Simulation summary

Task: estimate the HSE06 hybrid DFT result for orthorhombic K2OsO2BrCl3 (space group Fmm2, #42).
Answer: D_calc 3.458 g/cm3, mean nearest-neighbour distance 2.396 angstrom, unit-cell parameter a 8.927 angstrom, b-axis length 10.38 angstrom, lattice parameter c 10.09 angstrom and mean Cl NN distance 2.390 angstrom

Task: estimate the r2SCAN meta-GGA result for tetragonal AuSn (space group I4/mmm, #139) (remark: doubtful).
Answer: D_calc 11.37 g/cm3
When AuSn (NiAs type, P63/mmc) is measured, the density is 11.6 g/cm³.

Q: What does r2SCAN meta-GGA give for KZnHgAlS4 (space group C2)?
A: The D_calc is 4.002 g/cm3, the mean nearest-neighbour distance is 2.375 angstrom, the unit-cell parameter a is 9.269 angstrom, the b-axis length is 8.602 angstrom, the lattice parameter c is 6.334 angstrom and the β (conventional cell) is 130.8 deg.

Task: estimate the r2SCAN meta-GGA result for Zr2VC2N (space group P-3m1).
Answer: D_calc 6.629 g/cm3, mean nearest-neighbour distance 2.222 angstrom, unit-cell parameter a 3.198 angstrom, lattice parameter c 7.677 angstrom and ⟨dNN⟩ (V site, 6-fold coordination) 2.169 angstrom

Q: What does GGA-PBEsol give for cubic MoGe (space group P213, #198)?
A: The D_calc is 9.271 g/cm3, the mean nearest-neighbour distance is 2.483 angstrom, the unit-cell parameter a is 4.943 angstrom and the ⟨dNN⟩ (Mo site, 13-fold coordination) is 2.828 angstrom.

Task: estimate the HSE06+D3 result for ScGaS3 (space group P21/m).
Answer: D_calc 3.045 g/cm3, mean nearest-neighbour distance 2.316 angstrom, unit-cell parameter a 6.166 angstrom, b-axis length 3.688 angstrom, lattice parameter c 10.19 angstrom and β (conventional cell) 97.15 deg

Q: What does HSE06 hybrid DFT give for NaAlO2 (space group I-42d)?
A: The D_calc is 2.782 g/cm3, the mean nearest-neighbour distance is 1.911 angstrom, the unit-cell parameter a is 5.020 angstrom, the lattice parameter c is 7.764 angstrom and the ⟨dNN⟩ (Na site, 4-fold coordination) is 2.356 angstrom.
In experiments on NaAlO2 (Pna21), the density is 2.69 g/cm³.

Task: estimate the r2SCAN meta-GGA result for hexagonal Mg2Si (space group P-62m, #189).
Answer: D_calc 2.182 g/cm3, mean nearest-neighbour distance 2.733 angstrom, unit-cell parameter a 7.042 angstrom, lattice parameter c 4.077 angstrom and ⟨dNN⟩ (Si site, 9-fold coordination) 2.827 angstrom
Experiment gives Mg2Si (fluorite, Fm-3m) a density of 1.95 g/cm³ (calculated from lattice constant).

Task: estimate the GGA-PBEsol result for monoclinic CuHg2InS4 (space group Cm, #8).
Answer: D_calc 6.411 g/cm3, mean nearest-neighbour distance 2.387 angstrom, unit-cell parameter a 14.94 angstrom, b-axis length 4.004 angstrom, lattice parameter c 6.905 angstrom and β (conventional cell) 117.4 deg

Task: estimate the r2SCAN meta-GGA result for trigonal AlGa3N2Sb2 (space group P3m1, #156).
Answer: D_calc 5.533 g/cm3, mean nearest-neighbour distance 2.246 angstrom, unit-cell parameter a 3.144 angstrom, lattice parameter c 17.79 angstrom and ⟨dNN⟩ (Sb site, 4-fold coordination) 3.043 angstrom

Q: What does r2SCAN meta-GGA give for PbSnS2 (space group P4/mmm)?
A: The D_calc is 6.312 g/cm3, the mean nearest-neighbour distance is 2.949 angstrom, the unit-cell parameter a is 4.171 angstrom, the lattice parameter c is 5.899 angstrom and the ⟨dNN⟩ (Pb site, 6-fold coordination) is 2.949 angstrom.
Experimentally, PbSnS2 (teallite, Pnma) has a density of 6.48 g/cm³ (from X-ray cell).

Task: estimate the GGA-PBEsol result for monoclinic NbPtGe (space group P21/m, #11).
Answer: D_calc 12.59 g/cm3, mean nearest-neighbour distance 2.561 angstrom, unit-cell parameter a 4.188 angstrom, b-axis length 3.508 angstrom, lattice parameter c 6.594 angstrom and β (conventional cell) 100.9 deg

Task: estimate the r2SCAN meta-GGA result for tetragonal Sn2PbC (space group I-42d, #122).
Answer: D_calc 7.598 g/cm3, mean nearest-neighbour distance 2.413 angstrom, unit-cell parameter a 5.994 angstrom, lattice parameter c 11.11 angstrom and mean separation ⟨d⟩ between carbon and its 4 closest neighbors 2.253 angstrom

Task: estimate the GGA-PBEsol result for orthorhombic HfNb (space group Cmmm, #65).
Answer: D_calc 11.76 g/cm3, mean nearest-neighbour distance 2.909 angstrom, unit-cell parameter a 3.354 angstrom, b-axis length 4.809 angstrom, lattice parameter c 4.753 angstrom and ⟨dNN⟩ (Hf site, 8-fold coordination) 2.920 angstrom

Q: What does r2SCAN meta-GGA give for TaTiC2 (space group P4/mmm)?
A: The D_calc is 9.851 g/cm3, the mean nearest-neighbour distance is 2.198 angstrom, the unit-cell parameter a is 3.114 angstrom, the lattice parameter c is 4.396 angstrom and the ⟨dNN⟩ (Ta site, 6-fold coordination) is 2.201 angstrom.

Q: What does r2SCAN meta-GGA give for AgZnInSeS2 (space group P1)?
A: The D_calc is 5.007 g/cm3, the mean nearest-neighbour distance is 2.414 angstrom, the unit-cell parameter a is 7.052 angstrom, the b-axis length is 7.073 angstrom, the lattice parameter c is 7.080 angstrom and the mean separation ⟨d⟩ between sulfur and its 4 closest neighbors is 2.456 angstrom.

Task: estimate the GGA-PBEsol result for orthorhombic La2RhGa (space group Amm2, #38).
Answer: D_calc 7.664 g/cm3, mean nearest-neighbour distance 2.764 angstrom, unit-cell parameter a 3.946 angstrom, b-axis length 4.524 angstrom and ⟨dNN⟩ (Rh site, 2-fold coordination) 2.606 angstrom

Task: estimate the r2SCAN meta-GGA result for monoclinic BaSr2WO6 (space group C2/m, #12).
Answer: D_calc 6.185 g/cm3, mean nearest-neighbour distance 2.107 angstrom, unit-cell parameter a 10.23 angstrom, b-axis length 5.970 angstrom, lattice parameter c 6.102 angstrom and β (conventional cell) 121.4 deg

Task: estimate the r2SCAN meta-GGA result for tetragonal TaGe (space group I41md, #109).
Answer: D_calc 11.83 g/cm3, mean nearest-neighbour distance 2.611 angstrom, unit-cell parameter a 3.456 angstrom, lattice parameter c 11.92 angstrom and ⟨dNN⟩ (Ge site, 6-fold coordination) 2.637 angstrom

Q: What does r2SCAN meta-GGA give for tetragonal Au5AgZn (space group P4/mmm, #123)?
A: The D_calc is 15.43 g/cm3, the mean nearest-neighbour distance is 2.692 angstrom, the unit-cell parameter a is 4.078 angstrom, the lattice parameter c is 7.494 angstrom and the ⟨dNN⟩ (Zn site, 8-fold coordination) is 2.615 angstrom.

Q: What does r2SCAN meta-GGA give for tetragonal BaNi2As2 (space group I4/mmm)?
A: The D_calc is 6.690 g/cm3, the mean nearest-neighbour distance is 2.559 angstrom, the unit-cell parameter a is 4.093 angstrom and the ⟨dNN⟩ (Ni site, 4-fold coordination) is 2.337 angstrom.
In the lab, it shows a = 4.144, c = 11.633 Å (powder XRD).

Q: What does r2SCAN+D3(BJ) give for monoclinic CaCdF2Cl2 (space group P2/m, #10)?
A: The D_calc is 3.695 g/cm3, the mean nearest-neighbour distance is 2.390 angstrom, the unit-cell parameter a is 6.799 angstrom, the b-axis length is 3.882 angstrom, the lattice parameter c is 9.195 angstrom and the β (conventional cell) is 104.5 deg.

Task: estimate the GGA-PBEsol result for orthorhombic AlCoMoNi (space group Pmmm, #47).
Answer: D_calc 8.052 g/cm3, mean nearest-neighbour distance 2.527 angstrom, unit-cell parameter a 3.543 angstrom, b-axis length 3.603 angstrom, lattice parameter c 3.886 angstrom and ⟨dNN⟩ (Mo site, 12-fold coordination) 2.602 angstrom

Q: What does r2SCAN meta-GGA give for orthorhombic Ca2Sn3 (space group Immm, #71)?
A: The D_calc is 4.903 g/cm3, the mean nearest-neighbour distance is 3.112 angstrom, the unit-cell parameter a is 4.430 angstrom, the b-axis length is 7.013 angstrom, the lattice parameter c is 9.512 angstrom and the mean distance between the Sn site and its first-shell neighbors is 2.997 angstrom.